* Nd₂NiAl₄Ge₂ (I4/mmm): r2SCAN mean atomic volume 19.3 Å³/atom
* HfZr₂N₃ (P3̄m1), spin-orbit: if heavy: the Boltzmann equation for a metal (on r2SCAN's electron-phonon coupling, with PBEsol's spin-orbit correction) resistivity due to electron-phonon scattering at 300 K 17.49 micro-ohm cm, minimum over directions of the phonon-limited resistivity ρ at 300 K (r2SCAN, with SOC correction if any) 17.09 micro-ohm cm, resistivity anisotropy ρ_max/ρ_min (r2SCAN, with any spin-orbit correction) 1.07, electronic mean free path ℓ at T = 300 K from r²SCAN, with any spin–orbit coupling correction included 4.5 nm, electron Drude lifetime τD at T = 300 K from r2SCAN, with spin–orbit correction if any 4.3 fs, ρ(300 K) for 8 nm × 8 nm wire (r2SCAN, SOC-corrected where applicable) 25.9 micro-ohm cm
* MgZnO₂ (Pna2₁): r2SCAN E_f -2.25 eV per atom
* PuIn3 (Pm-3m): r2SCAN E_f -0.43 eV per atom
* Cd₃(AsO₄)₂ (P2₁/c): BSE on r2SCAN X-ray linear dichroism (XLD) at the oxygen K edge 2.04 Mb, redshift of the first oxygen K-edge peak from the conduction band onset by the Bethe-Salpeter equation -1.6 eV
* Tl₃BSe₂S(032) surface (P2₁/m): r2SCAN+rVV10 specific surface energy 0.28 J/m²
* NaPd₂In₃ (P6/mmm): r2SCAN+rVV10 E_f -0.35 eV per atom
* Mn₂CrSbO₆ (R3): r2SCAN (remark: the magnetic order is undecided) highest magnetic moment on any atom 4.11 Bohr magnetons, magnetic polarization J 0.00 T, energy change from FM to the most stable non-FM ordering -48 meV per magnetic atom [experimental value: Mn2CrSbO6 (P21/c): ordered moment 4.8 μB (for Mn, 2 K, neutron powder diffraction)]